Within revPBE, AlB2-type tantalum diboride is found to have a C33 of 428 GPa, a C44 of 200 GPa and a C66 of 220 GPa.
Within vdW-DF-cx, cubic strontium [Fm3̄m, no. 225] is found to have a C33 of 14.9 GPa, a C44 of 15.4 GPa and a C66 of 15.4 GPa. In experiments on it, the C44 is 9.9 GPa (from measured phonon spectra).